formula	space group	case	functional	result	expt.
Zn$_3$Ta	Pm$\bar{3}$m, No. 221	-	r²SCAN+rVV10	current spin polarization P (majority minus minority) 0.00 %; rms Fermi velocity 6.87 10⁵ m/s; min. plasma freq. over all directions 4.91 eV; product of bulk resistivity and electron mean free path 14.9 10⁻¹⁶ Ω m²; product of bulk resistivity and mean free path along the most favourable axis 14.9 10⁻¹⁶ Ω m²; ρλ along the worst axis 14.9 10⁻¹⁶ Ω m²	-
W$_2$N	P6$_3$/mmc, No. 194	-	the Boltzmann equation for a metal (r²SCAN, scaled by Ziman's formula, with PBEsol's spin-orbit correction)	phonon contribution to the resistivity at 77 K from Ziman's formula with the r2SCAN functional and any spin-orbit coupling (SOC) correction 3.18 μΩ cm	-
Al$_7$Zr$_{11}$	P$\bar{3}$1m, No. 162	spin-orbit: if heavy	linear response in r²SCAN	EPC constant λ (r2SCAN, SOC-corrected where applicable) 0.63	-
Mo3C2	Fddd	-	DFT (r2SCAN)	superconducting gap variation over the Fermi surface (r2SCAN) 27 %; ξ$_0$ (clean limit, r2SCAN) 13 nm; r2SCAN London penetration depth λ$_L$ in the clean limit 74 nm; r2SCAN product λ⟨ω²⟩ of EPC constant and mean square phonon frequency 935 meV²; r2SCAN logarithmically averaged phonon energy ħω_log 19.0 meV	-
Sc$_4$Lu$_2$SiS$_5$	C2/m, No. 12	-	DFT (r2SCAN)	magnetization M 0.00 Bohr magnetons per atom	-
HgAs$_4$	P4$_1$2$_1$2, No. 92	-	DFT (r2SCAN)	density 6.62 g/cm3; cohesive energy 2.34 eV atom⁻¹	-
GaAsHBr	P3m1	-	r²SCAN+rVV10	formation energy -0.43 eV atom⁻¹	-
Hg$_2$SiSe$_4$	I$\bar{4}$2m, No. 121	-	DFT (r2SCAN)	volume 28.2 Å^3/atom	-
NbTaLa$_2$O$_8$	Cm, No. 8	-	DFT (r2SCAN)	ε$_∞$ (r2SCAN) 4.86	-
VGaO$_4$	Cc, No. 9	-	DFT (r2SCAN)	density 3.20 g/cm3; signed distance to the hull of all other phases (positive above) 30 meV atom⁻¹; cohesive energy 5.45 eV atom⁻¹	-
Ag	Cmcm, No. 63	-	DFT (r2SCAN)	volume 17.5 Å^3/atom	Ag (Fm-3m): volume 17.06 Å³/atom (diffraction)
Sn$_2$Ag$_2$Te$_3$ (021) surface	P2$_1$/c, No. 14	-	r²SCAN+rVV10	γ$_{surf}$ 0.37 J m⁻²	-
TaHfN	P3m1, No. 156	-	DFT (r2SCAN)	shear modulus G 137 GPa; modulus of elasticity 346 GPa	-
Zr$_3$Li$_2$N$_4$	R$\bar{3}$m, No. 166	-	a calculation of the electrons' pair interaction (RPA screening on LDA's bands)	screened Coulomb parameter N(E$_F$)⟨W⟩_FS 0.24	-
V$_2$Hg$_3$O$_6$ (10$\bar{1}$) surface	P$\bar{1}$, No. 2	-	DFT (r2SCAN)	γ$_{surf}$ 0.41 J m⁻²	-
Si$_{16}$BC$_{14}$N	Pmm2, No. 25	carriers: holes	hybrid DFT (HSE06)	HSE06 hole effective mass along the lightest direction 0.28 m₀; HSE06 hole effective mass along the heaviest direction 4.93 m₀; assured m*$_{DOS}$,h (HSE06) 1.05 m₀; N$_v$*K* for holes (HSE06) 2.2; assured HSE06 complexity factor for holes 2.2; HSE06 minimum direct VB1–VB2 splitting near the VBM 0.27 eV	-
Ag$_3$CuMg$_4$Sb$_4$	I$\bar{4}$2m, No. 121	-	DFT (r2SCAN)	magnetization M 0.00 Bohr magnetons per atom	-
Mg$_2$TeS	Pna2$_1$, No. 33	-	r²SCAN+rVV10	formation energy -1.32 eV atom⁻¹	-
La$_2$SrSe$_2$S$_2$	Fdd2, No. 43	-	hybrid DFT (HSE06)	magnetization M 0.00 Bohr magnetons per atom	-
AlScO$_3$	R3m, No. 160	-	HSEsol	theoretical E$_g$ 5.92 eV	-
Li3BaYCd2Sb4	P3m1	temperature: 300	DFT (r2SCAN)	lattice thermal conductivity κ$_L$ in the c direction at room temperature from the phonon BTE with the r2SCAN functional 1.04 W/(m K)	-
NiCoFe$_2$ (111) surface	Fm$\bar{3}$m, No. 225	-	DFT (r2SCAN)	γ$_{surf}$ 2.47 J m⁻²	-
Fe6GeTe6S2	C222	-	DFT (r2SCAN)	formation energy -0.21 eV atom⁻¹	-
Sn$_6$TiO$_8$	P2$_1$/c, No. 14	-	DFT (r2SCAN)	K$_0$ 31 GPa	-